revTPSS gives tetragonal Pb2HgSTe2 [I4/mmm, no. 139] a density of electronic states g(E) within roughly 0.2 eV on either side of the Fermi level of 0.064 states/eV per atom. PBEsol+U gives tetragonal neodymium cuprate [I4/mmm, no. 139] a net magnetization of 0.82 Bohr magnetons per atom. HSE06 gives tetragonal Sc4CoCu3 [P4/mmm, no. 123] (ε_biax = -3.6% in the (001) plane) a calculated electronic band gap of 0.00 eV. DD-r²SCANH gives monoclinic potassium tetratitanate [C2/m, no. 12] (at a pressure of 16 GPa) a calculated minimum direct energy gap of 5.885 eV. When K2Ti4O9 (C2/m) at ambient pressure is measured, the band gap is 3.54 eV (optical absorption edge). LDA predicts that orthorhombic W3CrB4 [Imm2, no. 44] has a density of electronic states g(E) within roughly 0.2 eV on either side of the Fermi level of 0.443 states/eV per atom. HSEsol predicts that triclinic Sc3AuO6 [P-1, no. 2] has a calculated electronic band gap of 3.44 eV. PBEsol+DMFT gives cubic Ba2MnMoO6 [Fm-3m, no. 225] a calculated electronic band gap of 0.92 eV. PBEsol predicts that SrTiSb2O8 [C2/c] has a volume per atom of 15.1 Å³/atom. r2SCAN gives orthorhombic Ba4Ga3Pb [Pmm2, no. 25] (in the unit cell of Ba4Ga3Ge) a density of electronic states g(E) within roughly 0.2 eV on either side of the Fermi level of 0.948 states/eV per atom. rVV10 predicts that monoclinic C20H14S2 [P21/c, no. 14] (at a pressure of 3 GPa) has a direction-averaged hole mass m_h (harmonic mean) of 1.513 m₀. PBEsol gives trigonal Lu3C2 [P-3m1, no. 164] (in the unit cell of Sc3C2) a density of electronic states g(E) within roughly 0.2 eV on either side of the Fermi level of 0.845 states/eV per atom, a Hill shear modulus of 40.78 GPa, an isotropic Young's modulus in the Voigt–Reuss–Hill (VRH) scheme of 108.6 GPa, an elastic tensor component C11 of 219.8 GPa, an elastic tensor component C12 of 97.37 GPa and an elastic tensor component C13 of 56.26 GPa. PBEsol predicts that monoclinic Ga6N3As2Sb [Cm, no. 8] has a volume per atom of 17.1 Å³/atom. r²SCAN+SOC predicts that tetragonal AuHg4 [I4/m, no. 87] has a density of electronic states g(E) within roughly 0.2 eV on either side of the Fermi level of 0.339 states/eV per atom. r²SCAN+D3(BJ) gives tetragonal Ti2SiSbTe2 [P-4m2, no. 115] a density of electronic states g(E) within roughly 0.2 eV on either side of the Fermi level of 0.344 states/eV per atom, a Hill shear modulus of 54.98 GPa, an isotropic Young's modulus in the Voigt–Reuss–Hill (VRH) scheme of 138.1 GPa, an elastic tensor component C11 of 153.1 GPa, an elastic tensor component C12 of 79.43 GPa and an elastic tensor component C13 of 59.03 GPa. SevenNet-l3i5 (machine-learned potential) gives SrMnTeO6 [P312] a bulk elastic modulus of 88 GPa. MACE-MPA-0 (machine-learned potential) gives rhombohedral HfSn3S7Se [R3m, no. 160] an elastic tensor component C44 of 18.20 GPa, a Poisson's ratio from the Hill-averaged bulk and shear moduli of 0.246, a polycrystalline longitudinal sound velocity of 3.721 km s⁻¹, a shear sound speed (polycrystalline) of 2.159 km s⁻¹ and a θ_D from the mean sound velocity of 245.7 K. LDA predicts that monoclinic HfZrSe3Te [Pm, no. 6] (remark: doubtful: it includes the strain energy of another functional's geometry) has a formation energy from the elements of -1.20 eV atom⁻¹. OFR2 predicts that HfAs2 [Pnma] has a density of electronic states g(E) within roughly 0.4 eV on either side of the Fermi level of 0.140 states/eV per atom. r²SCAN+rVV10 gives monoclinic Sn4Zn4Te3Se5 [Cm, no. 8] a density of electronic states g(E) within roughly 0.4 eV on either side of the Fermi level of 0.099 states/eV per atom. vdW-DF-cx gives orthorhombic VWMo2Se8 [Imm2, no. 44] a density of electronic states g(E) within roughly 0.4 eV on either side of the Fermi level of 0.308 states/eV per atom. MACE-MPA-0+D3(BJ) (machine-learned potential) gives MgZn4O5 [Immm] a lowest ω_opt(Γ) (< 0 if imaginary) of 120.7 1/cm. r2SCAN predicts that tetragonal GdNi2P2 [I4/mmm, no. 139] (+1.6% axial strain in the [100] direction) has a net magnetization of 1.39 Bohr magnetons per atom. r²SCAN+D3(BJ) predicts that W3TiSe8 [P-6m2] has a density of electronic states g(E) within roughly 0.4 eV on either side of the Fermi level of 0.154 states/eV per atom. PET-MAD-S 1.6 (machine-learned potential) gives orthorhombic Li7Cu [Cmmm, no. 65] a volume per atom of 18.1 Å³/atom.